DFT results

Within HISS, cubic Mn$_{3}$Si (Pm$\bar{3}$n) (pressure: 4 GPa) is found to have a calculated E$_{g}$ of 0.00 eV. Measurements on Mn3Si (Fm-3m) at ambient pressure find a band gap of 0 eV (metallic, no gap).

Within LDA, CdI2-type SiS$_{2}$ (P$\bar{3}$m1) is found to have a volume of 17.5 A^3/atom. Measurements on SiS2 (I-42d) find a volume of 21.34 Å³/atom (diffraction).

orthorhombic NiIn$_{5}$ (Pmma) was studied in MACE-MPA-0 (machine-learned potential), where its ΔH$_{f}$ equals -0.04 eV per atom.

tetragonal Pd$_{2}$NiSiGe$_{2}$ (P$\bar{4}$m2) was studied in r²SCAN, where its ΔH$_{f}$ equals -0.23 eV per atom.